We ran PBE on the (010) surface of GaAlSb2 (Cm) (8.8 Å film) and found that its calculated lowest direct bandgap is 1.118 eV.
We ran revTPSS on Al1 Ga1 In1 Sb3 (P3m1) (remark: doubtful: the gap is so narrow that the bands may be crossed or inverted) and found that its calculated lowest direct bandgap is 0.024 eV.
We ran PBE0@PBE on 3C-SiC (110) (d_slab = 4.6 Å, hydrogen termination) and found that its calculated lowest direct bandgap is 4.547 eV. Experiment gives bulk SiC (3C, F-43m) a smallest direct gap of 6.0 eV (298 K).
We ran WC on an ultrathin sheet of Pb1 Se1 (Cmcm) (3L) and found that its calculated lowest direct bandgap is 0.917 eV. In experiments on bulk Pb1 Se1 (rocksalt, Fm-3m), the smallest direct gap is 0.29 eV (300 K, direct).
When Ge1 N4 Si2 (P2_1/m) is calculated with HSE06@PBE, the calculated lowest direct bandgap is 5.367 eV.
When an ultrathin sheet of β-MgCl2 (P-3m1) (2L) is calculated with PBE+D3(BJ), the calculated lowest direct bandgap is 5.961 eV. In the lab, bulk MgCl2 (R-3m) shows a band gap of 9.2 eV.
We ran HSE06@PBE on double perovskite Ba2YNbO6 (110) (12.0 Å thick) and found that its calculated lowest direct bandgap is 3.914 eV. Measurements on bulk Ba2YNbO6 (Fm-3m) find a band gap of 3.8 eV (powder, diffuse reflectance).
We ran RPBE on the (100) surface of ZrO2 (P42/nmc) (7.2 Å film) and found that its calculated lowest direct bandgap is 3.372 eV. Measurements on ZrO2 (tetragonal, P42/nmc) find a smallest direct gap of 5.87 eV (film, nanostructure, 5 nm layers in Al2O3 nanolaminate, Al2O3 absorption subtracted, optical transmission and reflection).